PBEsol predicts that hexagonal MgIn2 [P-62m, #189] has an atomic volume of 24.0 Å^3/atom.
optB88-vdW predicts that hexagonal SrLiAs [P-6m2, #187] has an atomic volume of 24.4 Å^3/atom. In experiments on SrLiAs (Pnma), the volume is 23.13 Å³/atom (295 K, diffraction).
HSE06+D3 gives In4Te2SeS [R3m] an atomic volume of 32.2 Å^3/atom.
LDA predicts that tetragonal Hf3ZrGe4Sb4 [I4mm, #107] (pressure: 4 GPa) has an atomic volume of 19.3 Å^3/atom.
PET-MAD-S 1.6 (machine-learned potential) predicts that orthorhombic Na3Ba2CaP2Sb [Amm2, #38] has an atomic volume of 28.3 Å^3/atom.
PET-OMat-S+D3(BJ) (machine-learned potential) predicts that 2H-ScCuO2 [P63/mmc, #194] (+1% uniaxial strain parallel to [0001]) has an atomic volume of 12.8 Å^3/atom. As measured, unstrained ScCuO2 (P63/mmc) has a volume of 12.74 Å³/atom (290 K, diffraction).
PET-OMat-S (machine-learned potential) predicts that chalcopyrite CuBSe2 has an atomic volume of 17.2 Å^3/atom.
r2SCAN+D3(BJ)+SOC gives monoclinic InAl7N5AsP2 [Pm, #6] (-2% uniaxial strain parallel to [010]) an atomic volume of 14.2 Å^3/atom.
optPBE-vdW predicts that hexagonal Mo4SnGeC2 [P-6m2, #187] has an atomic volume of 14.3 Å^3/atom.
r2SCAN gives monoclinic ordered Si2.5Ge1.5C [Cm, #8] an atomic volume of 16.1 Å^3/atom.
PET-OMAD-S (machine-learned potential) predicts that tetragonal YSi2 [I4/mmm, #139] has an atomic volume of 20.6 Å^3/atom. When YSi2 (P6/mmm) is measured, the volume is 17.53 Å³/atom (diffraction).
PBEsol predicts that rhombohedral NaIrSSe [R3m, #160] has an atomic volume of 19.2 Å^3/atom.
r2SCAN+SOC gives Ti2PtAl3 [P3m1] an atomic volume of 16.2 Å^3/atom.
r2SCAN predicts that rhombohedral BaSrS2O8 [R-3, #148] has an atomic volume of 14.6 Å^3/atom.
r2SCAN gives monoclinic InGa3NSb3 [Cm, #8] an atomic volume of 23.1 Å^3/atom.
r2SCAN predicts that TiNbRu4Rh2Al4 [C2/m] has an atomic volume of 13.9 Å^3/atom.
PET-OMAD-S (machine-learned potential) predicts that tetragonal Zr3Pd4Bi2As2 [I-42m, #121] has an atomic volume of 21.7 Å^3/atom.
HSE06 gives tetragonal SrIrRhB2 [I-4m2, #119] an atomic volume of 16.1 Å^3/atom.
r2SCAN gives orthorhombic CsPbBr3 an atomic volume of 38.5 Å^3/atom. Measurements on it find a volume of 39.83 Å³/atom (diffraction).
PET-OMat-S (machine-learned potential) gives BaCu2Ni [R3m] an atomic volume of 21.0 Å^3/atom.
HSE06 gives W6IrAl [Pm-3] an atomic volume of 15.4 Å^3/atom.
HSE06 predicts that tetragonal AgAl7 [P4/mmm, #123] has an atomic volume of 16.5 Å^3/atom.
r2SCAN+rVV10 gives trigonal Nb3Se2Te4 [P3m1, #156] (pressure: 4 GPa) an atomic volume of 24.0 Å^3/atom.
PET-MAD-S 1.6 (machine-learned potential) predicts that rhombohedral KTlI2 [R3m, #160] has an atomic volume of 44.5 Å^3/atom.
MACE-MPA-0 (machine-learned potential) predicts that tetragonal FeNi3 [P4/mmm, #123] (remark: not the ground state) has an atomic volume of 11.2 Å^3/atom. Experiment gives FeNi3 (Pm-3m) a volume of 11.14 Å³/atom (diffraction).
PBEsol gives Sr4SbPBr2 [I-4m2] (at 4 GPa) an atomic volume of 29.4 Å^3/atom.
r2SCAN+SOC predicts that cubic Zr6PtZn [Pm-3, #200] has an atomic volume of 20.4 Å^3/atom.
r2SCAN predicts that M-fergusonite LuNbO4 has an atomic volume of 11.9 Å^3/atom.
LDA+U gives tetragonal Cs5CuO2Te [P4/mmm, #123] (pressure: 1.5 GPa) an atomic volume of 32.6 Å^3/atom.
r2SCAN+D3(BJ) predicts that trigonal PtSeS [P3m1, #156] has an atomic volume of 19.7 Å^3/atom.
PET-OMAD-S (machine-learned potential) gives InSb an atomic volume of 34.6 Å^3/atom. Experimentally, it has a volume of 33.98 Å³/atom (diffraction).
PET-OMat-S (machine-learned potential) predicts that hexagonal LaCo3Al2 [P6/mmm, #191] has an atomic volume of 15.6 Å^3/atom.